Simulation summary

AgMoO6As (Pnma, No. 62)
functional: r2SCAN
mean atomic volume: 13.2 Å³/atom

V2La3N6 (I4/mmm, No. 139)
functional: r2SCAN
formation energy: -1.53 eV atom⁻¹

normal spinel Mg2TiO4 (Fd-3m)
functional: r2SCAN
mean atomic volume: 10.5 Å³/atom

AuK3Se2 (R-3c, No. 167)
functional: r2SCAN+rVV10
mean atomic volume: 34.0 Å³/atom
observed: volume 34.49 Å³/atom (diffraction)

Nb2HfC2 (Immm, No. 71)
functional: r2SCAN
density ρ: 9.28 g/cm^3
formation energy with respect to competing phases: 45 meV per atom
cohesion energy: 7.63 eV atom⁻¹
electronic DOS g(E_F): 0.27 per eV per atom

L12 Al3Ti (111) surface
functional: r2SCAN+rVV10
work function Φ: 4.47 eV

In5Ru6Mo (Cmmm, No. 65)
functional: r2SCAN
magnetic moment per atom: 0.00 μB/atom

NbZr3C4 (R-3m, No. 166)
functional: revTPSS
formation energy: -0.92 eV atom⁻¹

In3SiCN3 (Pm)
functional: HSE06
calculated E_gap: 1.88 eV

Mg4BaSi2 (P42/mnm, No. 136)
functional: r2SCAN
magnetic moment per atom: 0.00 μB/atom

Ti3N2 (R-3c, No. 167)
functional: r2SCAN
remark: −2.48 eV on another face
energy of adsorption of OH (r²SCAN meta-GGA): -2.91 eV

TeSe (P1, No. 1), hydrogen in an interstitial position (H(i))
functional: r2SCAN+rVV10, against HSE06's band edges
deepest defect level measured from the nearest band edge: 0.29 eV
E_C − E_D: 0.29 eV
energy of the defect's acceptor level (E_VBM = 0): 0.73 eV
formation energy of H_i⁺ at the VBM: 0.92 eV